Simulation summary

Measurements on TiSrO3 (I4/mcm) find a band gap of 3.25 eV (perovskite, single crystal, 8 K, time-gated photoluminescence). Within DD-r²SCANH, tetragonal TiSrO<sub>3</sub> (I4/mcm, tetragonal) is found to have a calculated largest spacing between adjacent energy levels near the Fermi level of 3.788 eV and a calculated E<sub>gap</sub> (HOMO-LUMO) of 3.788 eV.
The neutral O<sub>i</sub> defect in trigonal Na<sub>3</sub>Ba<sub>3</sub>SbBi<sub>2</sub> (P31m, trigonal) (27-atom cell) was studied in revTPSS, where its calculated largest spacing between adjacent energy levels near the Fermi level equals 0.571 eV and its calculated E<sub>gap</sub> (HOMO-LUMO) equals 0.571 eV.
orthorhombic Al<sub>5</sub>GaN<sub>6</sub> (Amm2, orthorhombic) was studied in LDA, where its calculated largest spacing between adjacent energy levels near the Fermi level equals 2.826 eV and its calculated E<sub>gap</sub> (HOMO-LUMO) equals 2.826 eV.
The neutral Va<sub>In</sub> defect (site 2 of 4) in monoclinic Ga<sub>4</sub>In<sub>4</sub>SSe<sub>7</sub> (Cm, monoclinic) (48-atom cell) was studied in HISS, where its calculated largest spacing between adjacent energy levels near the Fermi level equals 1.036 eV, its calculated E<sub>gap</sub> (HOMO-LUMO) equals 0.000 eV and its max. atomic spin moment m<sub>s</sub> equals 0.278 μB.
The Ca<sub>Na</sub> defect in cubic HfAg<sub>3</sub>NaS<sub>4</sub> (P-43m, cubic) (1 in 4) was studied in r²SCAN+rVV10, where its calculated largest spacing between adjacent energy levels near the Fermi level equals 1.644 eV and its calculated E<sub>gap</sub> (HOMO-LUMO) equals 0.000 eV.
Measurements on undoped SiO2 (phase not stated) find a band gap of 9.0 eV (indirect). The B<sub>Si</sub> defect (site 1 of 2) in keatite (SiO<sub>2</sub>) (1 in 12) was studied in MVS, where its calculated largest spacing between adjacent energy levels near the Fermi level equals 6.237 eV and its calculated E<sub>gap</sub> (HOMO-LUMO) equals 0.334 eV.
orthorhombic ZrCuScSe<sub>4</sub> (Imma, orthorhombic) was studied in HISS, where its calculated largest spacing between adjacent energy levels near the Fermi level equals 0.948 eV and its calculated E<sub>gap</sub> (HOMO-LUMO) equals 0.948 eV.
Measurements on undoped SnCdP2 (I-42d) find a band gap of 1.17 eV. Within HSE06, the Ni<sub>Cd</sub> defect in chalcopyrite SnCdP<sub>2</sub> (I-42d, tetragonal) (10% Ni) (remark: doubtful) is found to have a calculated largest spacing between adjacent energy levels near the Fermi level of 0.477 eV.
Within HSE06, Sc substituting for La in LaIrH6 (R-3m) (1 in 4) is found to have a calculated largest spacing between adjacent energy levels near the Fermi level of 3.135 eV and a calculated E<sub>gap</sub> (HOMO-LUMO) of 3.135 eV.
The Cl<sub>Se</sub> defect (site 1 of 3) in monoclinic Bi<sub>3</sub>AsSe<sub>3</sub> (P2<sub>1</sub>/m, monoclinic) (1 in 12) was studied in PBEsol+D3(BJ) (remark: doubtful: the cells may differ in a second way, such as a distortion that only some of them made, so their differences needn't come from the stated change), where its calculated largest spacing between adjacent energy levels near the Fermi level equals 0.469 eV and its calculated E<sub>gap</sub> (HOMO-LUMO) equals 0.000 eV.
Within HSE06, a neutral O vacancy (site 4 of 7) in Cd3Zn4O7 (Cm) (28-atom cell) is found to have a calculated largest spacing between adjacent energy levels near the Fermi level of 1.766 eV and a calculated E<sub>gap</sub> (HOMO-LUMO) of 1.766 eV.
Within DD-r²SCANH, the neutral S<sub>Pb</sub> defect (site 6 of 6) in monoclinic Pb<sub>3</sub>S<sub>2</sub>Se (Cm, monoclinic) (36-atom cell) is found to have a calculated largest spacing between adjacent energy levels near the Fermi level of 0.953 eV and a calculated E<sub>gap</sub> (HOMO-LUMO) of 0.953 eV.
Within DD-r²SCANH, orthorhombic In<sub>3</sub>Sc<sub>4</sub>N<sub>7</sub> (Imm2, orthorhombic) is found to have a calculated largest spacing between adjacent energy levels near the Fermi level of 2.278 eV and a calculated E<sub>gap</sub> (HOMO-LUMO) of 2.278 eV.
Within r²SCAN+rVV10, monoclinic MnBa<sub>2</sub>O<sub>3</sub> (C2/c, monoclinic) (remark: not the ground state) is found to have a calculated largest spacing between adjacent energy levels near the Fermi level of 1.223 eV and a calculated E<sub>gap</sub> (HOMO-LUMO) of 1.223 eV.
monoclinic ZnSrC<sub>2</sub>N<sub>4</sub> (P2<sub>1</sub>/m, monoclinic) was studied in r²SCAN, where its calculated largest spacing between adjacent energy levels near the Fermi level equals 3.450 eV and its calculated E<sub>gap</sub> (HOMO-LUMO) equals 3.450 eV.
trigonal In<sub>2</sub>SeS (P-3m1, trigonal) was studied in HSE06, where its calculated largest spacing between adjacent energy levels near the Fermi level equals 1.454 eV and its calculated E<sub>gap</sub> (HOMO-LUMO) equals 1.454 eV.